Experimentally, CsMnBr3 (P63/mmc) has a volume of 32.76 Å³/atom (diffraction). We ran rev-vdW-DF2 on CsMnBr3 [P63/mmc, #194] and found that its volume is 31.6 Å³/atom.